RbAu (Pm-3m), (110) face, film thickness 8.9 Å by RPBE => electron affinity 2.57 eV
Al8Te4SeS3, sheet by HSE06@PBE (remark: doubtful) => electron affinity 3.52 eV
ZnSe, (110) face, film thickness 6.0 Å by GGA-PBEsol => electron affinity 3.74 eV [experiment: electron affinity = 4.12 eV ((110) face, photoemission ionisation energy minus band gap)]
ZrTi3O8 (Cmmm), (010) surface, 10.0 Å film by GGA-PBE => electron affinity 5.53 eV